Computed values

Formula & Symmetry & Method & Remark & Result & experiment \\
\hline
Ag2TiNb2O6F4 & Pc & r²SCAN & - & calculated smallest direct gap 0.93 eV; calculated fundamental gap including spin–orbit effects 0.91 eV & - \\
CaMgSi & P-62m & r²SCAN & - & calculated smallest direct gap 0.12 eV & CaMgSi (Pnma): band gap = 0.26 eV (photoemission) \\
NaBaB3O6 & No. 20 & PBEsol & - & calculated smallest direct gap 4.61 eV & - \\
SmDyAl2O6 & Pmn21 & HSE06 & 4f levels left out & calculated smallest direct gap 6.89 eV & - \\
AlHfTaO6 & No. 102 & HSE06 & - & calculated smallest direct gap 4.53 eV; crystal density 8.09 g/cm^3; decomposition energy ΔE_d (compound minus competing phases) 54 meV/atom & - \\
Ba3CaF8 & I4/mmm & HSE06 & - & calculated smallest direct gap 8.73 eV & - \\
Sr2LaSb3O11 & No. 201 & HSE06 & - & calculated smallest direct gap 0.86 eV & - \\
Ga(OH)2F & No. 2 & HSE06 & - & calculated smallest direct gap 5.94 eV & - \\
WSi2P4 & No. 160 & HSE06 & - & calculated smallest direct gap 1.09 eV; calculated fundamental gap including spin–orbit effects 0.76 eV & - \\
Ge4Se3S & No. 166 & HSE06 & - & calculated smallest direct gap 0.35 eV; calculated fundamental gap including spin–orbit effects 0.33 eV & GeS0.25Se0.75 (alloy, Pnma): band gap = 1.27 eV (nanostructure, diffuse reflectance) \\
HfSeS & P-3m1 & HSE06 & - & calculated smallest direct gap 1.85 eV; calculated fundamental gap including spin–orbit effects 0.87 eV & - \\
GeSiB6 & No. 74 & r²SCAN & - & calculated smallest direct gap 1.92 eV & - \\
Hg12Zn6MoO17 & No. 8 & HSE06 & - & calculated smallest direct gap 0.31 eV & - \\
vanadium(II) sulfide (VS) & No. 1 & HSE06 & - & calculated smallest direct gap 1.10 eV & - \\
AgPdF4 & No. 12 & HSE06 & - & calculated smallest direct gap 1.53 eV & - \\
thoreaulite (SnTa2O6) & - & HSE06 & - & calculated smallest direct gap 3.09 eV & - \\
Cd5Al4S11 & C2 & HSE06 & - & calculated smallest direct gap 3.27 eV & - \\
Zn4TeSe2S & No. 121 & HSE06 & - & calculated smallest direct gap 2.33 eV; calculated fundamental gap including spin–orbit effects 2.19 eV; crystal density 5.09 g/cm^3; decomposition energy ΔE_d (compound minus competing phases) 22 meV/atom & - \\
LuP2O2N3 & No. 62 & HSE06 & - & calculated smallest direct gap 5.30 eV & - \\
SrY2Ga2O7 & No. 139 & HSE06 & - & calculated smallest direct gap 3.36 eV & - \\
BaSr2As2S6 & Cc & HSE06 & - & calculated smallest direct gap 3.06 eV & - \\
ilmenite-type MgGeO3 & R-3 & HSE06 & - & calculated smallest direct gap 6.15 eV; crystal density 4.97 g/cm^3; decomposition energy ΔE_d (compound minus competing phases) 14 meV/atom & density = 4.97 g/cm³ (ilmenite); MgGeO3 (Pbca): optical gap = 5.68 eV (polycrystal, 295 K, diffuse reflectance) \\
Cu2SiSe3 & No. 9 & HSEsol & - & calculated smallest direct gap 1.52 eV; calculated fundamental gap including spin–orbit effects 1.48 eV; crystal density 5.35 g/cm^3; decomposition energy ΔE_d (compound minus competing phases) -21 meV/atom & density = 5.237 g/cm³ (β, monoclinic, X-ray density) \\
WSi2O7 & No. 51 & HSE06 & - & calculated smallest direct gap 4.59 eV & - \\